Computed values

1. monoclinic ordered W0.5Mo0.5STe [No. 10]: HSE06+D3 theoretical smallest direct gap 1.704 eV
2. orthorhombic SrLaAgSTe2 [No. 63]: HISS theoretical smallest direct gap 2.255 eV
3. orthorhombic ordered W0.5Mo0.5S2 [No. 35]: HSEsol theoretical smallest direct gap 2.174 eV; vs measured: W0.5Mo0.5S2 (alloy, P63/mmc): smallest direct gap 1.92 eV (80 K, reflectance)
4. monoclinic Ga6Se5S [No. 8]: GLLB-SC theoretical smallest direct gap 1.924 eV
5. lisiguangite (CuPtBiS3), (001)-oriented surface, 18.7 Å film: DFT-HSE06 theoretical smallest direct gap 1.569 eV
6. (110)-oriented monoclinic Sr2P2O7 surface [No. 12], 5.7 Å film: HSE12s theoretical smallest direct gap 5.571 eV
7. monoclinic ordered HfS1.2Se0.8 [No. 12]: HSE06+D3(BJ) theoretical smallest direct gap 1.641 eV, hole mass (harmonic mean over directions) 0.319 m_e
8. HgZn2S3, (11-20) film, about 8 Å thick (on the ordered crystal's own axes), with Te for the outermost S: HSEsol theoretical smallest direct gap 2.610 eV
9. BaCaAs2 [P-6m2], (11-20) surface, 7.1 Å film: HISS+SOC (remark: doubtful: the gap is so narrow that the bands may be crossed or inverted) theoretical smallest direct gap 0.249 eV
10. KCuTe, (11-20) film, about 11 Å thick (on the ordered crystal's own axes), with Rb for the outermost K: HISS theoretical smallest direct gap 2.560 eV
11. (100)-oriented tetragonal AgBiSTe surface [No. 129], 9.4 Å film: DFT-PBEsol theoretical smallest direct gap 0.479 eV
12. SrSn2Se3, film with its surfaces parallel to the (010) planes, about 11 Å thick (on the ordered crystal's own axes), with Te for the outermost Se: DFT-r2SCAN (remark: doubtful: this method may have relaxed the cell to another structure than the given one) theoretical smallest direct gap 1.361 eV
13. (11-20)-oriented rhombohedral Li2YO6I surface [No. 148], 7.7 Å film: DFT-HSE06 theoretical smallest direct gap 2.689 eV
14. NaBH4 [P42/nmc]: sX-LDA theoretical smallest direct gap 7.029 eV
15. MgMoN2 [P63/mmc]: DFT (LDA) theoretical smallest direct gap 1.591 eV
16. hexagonal Ta3TeI7 [No. 186], isolated sheet, 1 layer: HSE06+D3(BJ) theoretical smallest direct gap 1.388 eV
17. Cu2SnS3, film with its surfaces parallel to the (010) planes, about 11 Å thick (on the ordered crystal's own axes): DFT-HSE06 (remark: doubtful) theoretical smallest direct gap 0.869 eV
18. (110)-oriented tetragonal RbAuC2 surface [No. 123], 6.3 Å film: DFT-PBEsol theoretical smallest direct gap 2.152 eV
19. Mo2S2SeTe [Pm], sheet, 1 layer: HSE06+D3(BJ) theoretical smallest direct gap 1.846 eV
20. (001)-oriented cubic TlCl surface [No. 225], 15.8 Å film: DFT-HSE06 theoretical smallest direct gap 3.498 eV; vs measured: bulk TlCl (CsCl structure, Pm-3m): smallest direct gap 3.41 eV (4.2 K, X6+ to X6-)
21. (010)-oriented monoclinic YNbO4 surface [No. 13], 10.8 Å film: HSEsol theoretical smallest direct gap 4.950 eV; vs measured: bulk YNbO4 (C2/c): band gap 4.4 eV (transmittance)
22. (010)-oriented orthorhombic Ba2CaF6 surface [No. 71], 11.9 Å film: HISS theoretical smallest direct gap 5.845 eV
23. (11-20)-oriented rhombohedral ordered Mg0.4Cd0.6Te surface [No. 160], 9.2 Å film: DFT-HSE06 theoretical smallest direct gap 2.561 eV; vs measured: Mg0.4Cd0.6Te (alloy, F-43m): band gap 2.35 eV (film, 5 K)
24. (110)-oriented tetragonal RbK2H2F surface [No. 139], 8.4 Å film: DFT-HSE06 theoretical smallest direct gap 3.773 eV
25. orthorhombic Cs2TlSb [No. 44]: HISS+SOC theoretical smallest direct gap 0.659 eV
26. (010)-oriented monoclinic Mg6S5Se surface [No. 12], 16.6 Å film: DFT-PBEsol theoretical smallest direct gap 1.631 eV
27. (001)-oriented monoclinic Sr2VN3 surface [No. 15], 18.3 Å film: DFT-HSE06 theoretical smallest direct gap 2.677 eV
28. Ag3AsSe4 [Pmn21], (100) surface, 15.9 Å film: DFT-HSE06 theoretical smallest direct gap 1.376 eV
29. trigonal Sb2Te3 [No. 164]: DFT (LDA) theoretical smallest direct gap 0.220 eV
30. CdSbSe2I [C2/m], (110) surface, 7.9 Å film: DFT-HSE06 theoretical smallest direct gap 2.568 eV
31. tetragonal BaIn2Te4 [No. 125]: DFT-HSE06 theoretical smallest direct gap 1.631 eV
32. Mg2ZnN2 [I4/mmm], (110) surface, 13.3 Å film: HSE03 theoretical smallest direct gap 1.635 eV